Relaxed structures from a DFT study of Ga on Zn's site in ZnSe (F-43m)

They can include metastable forms, forms that only their symmetry keeps from distorting, and reference structures, such as a clean host or a free molecule. Many lattices were held, and may come from another functional.

A supercell with the defect (1 Ga, 32 Se and 31 Zn atoms, charge +1), relaxed in r2SCAN:
64
Lattice="0 11.3337 0 -11.3337 0 0 0 0 11.3337" pbc="T T T"
Zn -2.855 2.852 0.036
Zn -5.668 5.665 0.001
Zn -0.001 5.666 0.001
Zn -8.482 8.479 0.036
Zn -5.668 11.332 0.001
Ga -0.001 11.332 0.001
Se -9.927 1.407 1.404
Se -4.256 1.418 1.416
Se -7.088 4.246 1.415
Se -1.415 4.259 1.416
Se -9.916 7.077 1.416
Se -4.243 7.09 1.415
Se -7.074 9.918 1.416
Se -1.404 9.93 1.404
Zn -5.671 2.837 2.84
Zn -8.496 5.663 2.84
Zn -2.84 5.668 2.84
Zn -5.666 8.493 2.84
Zn -2.855 0.033 2.855
Zn -0.036 2.852 2.855
Zn -11.301 8.479 2.855
Zn -8.482 11.298 2.855
Se -7.088 1.418 4.243
Se -9.916 4.246 4.243
Se -4.249 4.252 4.249
Se -7.082 7.084 4.249
Se -1.415 7.09 4.243
Se -4.243 9.919 4.243
Se -1.416 1.418 4.256
Se -9.915 9.918 4.256
Zn -8.496 2.837 5.666
Zn -2.84 2.837 5.671
Zn -5.668 5.665 5.668
Zn -0.001 5.665 5.668
Zn -8.496 8.493 5.671
Zn -2.84 8.493 5.666
Zn -5.668 11.332 5.668
Zn -0.001 11.332 5.668
Se -9.915 1.418 7.074
Se -4.243 1.418 7.087
Se -1.415 4.246 7.087
Se -7.082 4.252 7.082
Se -9.916 7.09 7.087
Se -4.249 7.084 7.082
Se -7.088 9.919 7.088
Se -1.416 9.918 7.074
Zn -8.482 0.033 8.481
Zn -5.666 2.838 8.496
Zn -11.301 2.852 8.481
Zn -8.496 5.668 8.496
Zn -2.84 5.663 8.496
Zn -5.67 8.494 8.496
Zn -0.036 8.479 8.481
Zn -2.855 11.298 8.481
Se -7.075 1.418 9.915
Se -1.404 1.407 9.927
Se -4.243 4.246 9.916
Se -9.915 4.259 9.915
Se -7.087 7.09 9.916
Se -1.415 7.078 9.915
Se -9.927 9.929 9.927
Se -4.256 9.918 9.915
Zn -8.482 2.852 11.3
Zn -2.855 8.479 11.301

A supercell with the defect (1 Ga, 108 Se and 107 Zn atoms, charge +1), relaxed in r2SCAN:
216
Lattice="0 17.0006 0 -17.0006 0 0 0 0 17.0006" pbc="T T T"
Zn -11.315 0 0
Zn -5.686 0 0
Ga 0 -0.001 0
Zn -8.5 2.837 0
Zn -2.856 2.856 0.037
Zn -11.333 5.667 -0.001
Zn -5.667 5.667 0.001
Zn 0 5.685 0
Zn -14.163 8.5 0
Zn -8.5 8.5 0
Zn -2.838 8.5 0
Zn -11.333 11.333 0.001
Zn -5.668 11.333 -0.001
Zn 0 11.315 0
Zn -14.144 14.144 0.037
Zn -8.501 14.163 0
Se -15.595 1.405 1.404
Se -9.914 1.418 1.418
Se -4.261 1.417 1.417
Se -12.758 4.243 1.417
Se -7.084 4.252 1.416
Se -1.417 4.262 1.417
Se -15.582 7.087 1.418
Se -9.919 7.082 1.415
Se -4.251 7.084 1.416
Se -12.749 9.917 1.416
Se -7.082 9.919 1.416
Se -1.418 9.914 1.418
Se -15.584 12.739 1.417
Se -9.916 12.749 1.416
Se -4.243 12.758 1.418
Se -12.739 15.584 1.417
Se -7.087 15.583 1.418
Se -1.405 15.595 1.405
Zn -8.5 0 2.837
Zn -11.328 2.834 2.833
Zn -5.679 2.843 2.843
Zn -14.167 5.672 2.833
Zn -8.501 5.67 2.834
Zn -2.843 5.679 2.843
Zn -11.331 8.499 2.834
Zn -5.67 8.501 2.834
Zn 0 8.5 2.837
Zn -14.158 11.322 2.843
Zn -8.5 11.331 2.834
Zn -2.834 11.328 2.834
Zn -11.322 14.157 2.843
Zn -5.673 14.167 2.834
Zn -2.857 0.037 2.857
Zn -0.038 2.856 2.856
Zn -16.964 14.144 2.857
Zn -14.144 16.963 2.857
Se -12.758 1.418 4.242
Se -15.583 4.243 4.242
Se -9.918 4.249 4.249
Se -12.751 7.083 4.249
Se -7.084 7.084 4.25
Se -9.916 9.917 4.25
Se -4.249 9.918 4.249
Se -7.083 12.751 4.249
Se -1.418 12.758 4.243
Se -4.243 15.583 4.243
Se -7.084 1.416 4.251
Se -1.417 1.417 4.261
Se -4.251 4.251 4.251
Se -1.416 7.084 4.251
Se -15.585 9.916 4.251
Se -12.749 12.749 4.251
Se -15.584 15.584 4.261
Se -9.916 15.585 4.251
Zn -11.333 -0.001 5.668
Zn -5.668 0.001 5.668
Zn 0 0 5.685
Zn -14.167 2.834 5.672
Zn -8.501 2.834 5.67
Zn -2.843 2.843 5.679
Zn -11.333 5.667 5.667
Zn -5.67 5.67 5.67
Zn -0.001 5.667 5.668
Zn -14.166 8.499 5.67
Zn -8.5 8.5 5.669
Zn -2.835 8.501 5.67
Zn -11.331 11.331 5.67
Zn -5.667 11.333 5.668
Zn 0.001 11.333 5.668
Zn -14.158 14.157 5.679
Zn -8.5 14.166 5.67
Zn -2.834 14.167 5.673
Se -15.582 1.418 7.086
Se -9.919 1.416 7.082
Se -4.251 1.416 7.084
Se -12.751 4.25 7.082
Se -7.084 4.25 7.084
Se -1.416 4.252 7.084
Se -15.585 7.082 7.082
Se -9.918 7.083 7.083
Se -4.25 7.084 7.084
Se -12.751 9.917 7.084
Se -7.083 9.918 7.083
Se -1.416 9.919 7.082
Se -15.585 12.749 7.084
Se -9.917 12.751 7.084
Se -4.249 12.751 7.083
Se -12.749 15.585 7.084
Se -7.082 15.585 7.082
Se -1.418 15.583 7.087
Zn -14.163 0 8.5
Zn -8.5 0 8.5
Zn -2.837 0 8.501
Zn -11.331 2.834 8.499
Zn -5.67 2.834 8.501
Zn 0 2.837 8.5
Zn -14.166 5.67 8.499
Zn -8.5 5.669 8.5
Zn -2.834 5.67 8.501
Zn -11.332 8.5 8.5
Zn -5.669 8.5 8.5
Zn 0 8.5 8.5
Zn -14.166 11.331 8.501
Zn -8.5 11.332 8.5
Zn -2.834 11.331 8.5
Zn -11.331 14.166 8.501
Zn -5.67 14.166 8.5
Zn 0 14.163 8.5
Se -12.749 1.416 9.916
Se -7.082 1.416 9.919
Se -1.418 1.418 9.914
Se -4.249 4.249 9.918
Se -15.585 4.252 9.916
Se -9.916 4.25 9.916
Se -12.75 7.084 9.916
Se -7.083 7.083 9.917
Se -1.416 7.082 9.919
Se -15.585 9.919 9.919
Se -9.918 9.918 9.917
Se -4.25 9.917 9.916
Se -1.416 12.749 9.916
Se -12.751 12.752 9.918
Se -7.084 12.751 9.917
Se -15.582 15.583 9.914
Se -9.919 15.585 9.919
Se -4.251 15.585 9.917
Zn -11.333 0.001 11.333
Zn -5.667 -0.001 11.333
Zn 0 0 11.315
Zn -14.157 2.843 11.322
Zn -8.499 2.834 11.331
Zn -2.834 2.833 11.328
Zn -11.331 5.67 11.331
Zn -5.667 5.667 11.333
Zn 0.001 5.667 11.333
Zn -14.166 8.501 11.331
Zn -8.5 8.5 11.332
Zn -2.834 8.499 11.331
Zn -11.333 11.333 11.333
Zn -5.67 11.331 11.331
Zn -0.001 11.333 11.333
Zn -14.167 14.167 11.328
Zn -8.501 14.166 11.331
Zn -2.843 14.157 11.322
Se -15.583 1.417 12.739
Se -9.916 1.416 12.749
Se -12.749 4.252 12.749
Se -15.585 7.084 12.749
Se -1.415 9.917 12.749
Se -4.251 12.749 12.75
Se -7.084 15.585 12.749
Se -1.417 15.584 12.739
Se -4.242 1.418 12.758
Se -7.082 4.249 12.751
Se -1.418 4.243 12.758
Se -9.916 7.084 12.75
Se -4.249 7.083 12.751
Se -12.751 9.918 12.751
Se -7.084 9.917 12.751
Se -15.583 12.758 12.758
Se -9.918 12.752 12.751
Se -12.758 15.583 12.758
Zn -14.144 0.038 14.144
Zn -16.963 2.856 14.144
Zn -0.038 14.144 14.144
Zn -2.856 16.963 14.144
Zn -8.5 0 14.164
Zn -11.322 2.843 14.158
Zn -5.672 2.834 14.167
Zn -14.158 5.679 14.158
Zn -8.5 5.67 14.166
Zn -2.834 5.672 14.167
Zn -11.331 8.501 14.166
Zn -5.67 8.499 14.167
Zn 0 8.5 14.164
Zn -14.167 11.328 14.167
Zn -8.501 11.331 14.166
Zn -2.843 11.321 14.158
Zn -11.328 14.167 14.167
Zn -5.679 14.157 14.158
Se -12.739 1.417 15.584
Se -7.086 1.418 15.583
Se -1.404 1.405 15.595
Se -4.242 4.243 15.583
Se -15.584 4.262 15.584
Se -9.916 4.252 15.585
Se -12.749 7.084 15.585
Se -7.082 7.082 15.585
Se -1.418 7.087 15.583
Se -15.582 9.914 15.583
Se -9.919 9.919 15.585
Se -4.251 9.916 15.585
Se -7.084 12.749 15.585
Se -1.417 12.739 15.584
Se -12.758 12.758 15.583
Se -15.595 15.596 15.595
Se -9.914 15.583 15.583
Se -4.261 15.584 15.584
Zn -14.144 2.856 16.963
Zn -2.857 14.144 16.963

A supercell with the defect (1 Ga, 32 Se and 31 Zn atoms, charge +1), relaxed in HSE06 with r2SCAN's correction to the forces for the k-mesh:
64
Lattice="0 11.401 0 -11.401 0 0 0 0 11.401" pbc="T T T"
Ga -0.001 -0.001 0.001
Zn -2.871 2.869 0.037
Zn -5.702 5.699 0.001
Zn -0.001 5.7 0.001
Zn -8.532 8.53 0.036
Zn -5.702 11.4 0.001
Se -9.993 1.408 1.406
Se -4.281 1.427 1.424
Se -7.131 4.27 1.423
Se -1.424 4.284 1.424
Se -9.975 7.12 1.424
Se -4.268 7.133 1.423
Se -7.117 9.977 1.424
Se -1.405 9.996 1.405
Zn -2.871 0.034 2.871
Zn -5.704 2.854 2.857
Zn -0.036 2.869 2.871
Zn -8.547 5.697 2.857
Zn -2.857 5.702 2.857
Zn -11.367 8.53 2.87
Zn -5.699 8.544 2.857
Zn -8.532 11.365 2.871
Se -7.13 1.425 4.268
Se -1.424 1.427 4.281
Se -9.976 4.271 4.268
Se -4.275 4.277 4.275
Se -7.124 7.126 4.275
Se -1.423 7.133 4.268
Se -9.975 9.977 4.281
Se -4.268 9.978 4.268
Zn -8.547 2.854 5.699
Zn -2.857 2.854 5.704
Zn -5.702 5.699 5.702
Zn -0.002 5.699 5.701
Zn -8.547 8.544 5.704
Zn -2.857 8.544 5.699
Zn -5.702 11.399 5.702
Zn -0.001 11.4 5.702
Se -9.975 1.426 7.117
Se -4.268 1.425 7.13
Se -7.124 4.277 7.125
Se -1.423 4.271 7.131
Se -9.976 7.133 7.13
Se -4.275 7.126 7.124
Se -7.131 9.978 7.131
Se -1.424 9.977 7.117
Zn -8.532 0.034 8.532
Zn -11.367 2.869 8.532
Zn -5.699 2.854 8.547
Zn -8.547 5.702 8.547
Zn -2.857 5.697 8.547
Zn -5.704 8.544 8.547
Zn -0.036 8.53 8.532
Zn -2.871 11.364 8.532
Se -7.117 1.426 9.975
Se -1.406 1.408 9.993
Se -9.975 4.284 9.975
Se -4.268 4.271 9.976
Se -7.13 7.133 9.976
Se -1.424 7.12 9.975
Se -9.993 9.995 9.993
Se -4.281 9.977 9.975
Zn -8.532 2.869 11.367
Zn -2.871 8.53 11.367

A supercell with the defect (1 Ga, 32 Se and 31 Zn atoms, charge +1), relaxed in PBEsol with r2SCAN's correction to the forces for the k-mesh:
64
Lattice="0 11.2805 0 -11.2805 0 0 0 0 11.2805" pbc="T T T"
Zn -2.839 2.837 0.035
Zn -5.642 5.638 0.001
Zn -0.001 5.639 0.001
Zn -8.443 8.441 0.035
Zn -5.642 11.279 0.001
Ga -0.002 11.278 0.002
Se -9.873 1.407 1.403
Se -4.237 1.412 1.409
Se -7.054 4.227 1.408
Se -1.409 4.241 1.409
Se -9.869 7.044 1.409
Se -4.225 7.056 1.409
Se -7.04 9.872 1.409
Se -1.405 9.875 1.405
Zn -2.841 0.031 2.841
Zn -5.644 2.824 2.826
Zn -0.035 2.837 2.84
Zn -8.457 5.636 2.826
Zn -2.828 5.641 2.828
Zn -11.249 8.439 2.841
Zn -5.64 8.453 2.828
Zn -8.443 11.246 2.84
Se -7.054 1.411 4.224
Se -1.409 1.412 4.237
Se -9.869 4.227 4.223
Se -4.23 4.232 4.23
Se -7.049 7.051 4.23
Se -1.409 7.056 4.225
Se -9.869 9.871 4.237
Se -4.225 9.871 4.225
Zn -8.456 2.825 5.638
Zn -2.827 2.824 5.644
Zn -5.642 5.639 5.642
Zn -0.001 5.638 5.641
Zn -8.456 8.454 5.644
Zn -2.828 8.453 5.64
Zn -5.642 11.279 5.642
Zn -0.001 11.279 5.641
Se -9.868 1.413 7.04
Se -7.048 4.232 7.048
Se -4.23 7.05 7.049
Se -1.409 9.871 7.04
Se -4.223 1.411 7.054
Se -1.408 4.227 7.054
Se -9.87 7.057 7.053
Se -7.054 9.872 7.054
Zn -8.443 0.033 8.443
Zn -11.247 2.838 8.443
Zn -0.035 8.441 8.443
Zn -2.84 11.245 8.443
Zn -5.638 2.825 8.456
Zn -8.456 5.643 8.456
Zn -2.827 5.636 8.456
Zn -5.644 8.454 8.456
Se -7.04 1.413 9.868
Se -1.403 1.407 9.873
Se -9.868 4.241 9.868
Se -4.223 4.227 9.869
Se -1.409 7.044 9.869
Se -7.053 7.057 9.869
Se -9.873 9.878 9.873
Se -4.237 9.871 9.869
Zn -8.443 2.838 11.247
Zn -2.841 8.439 11.249
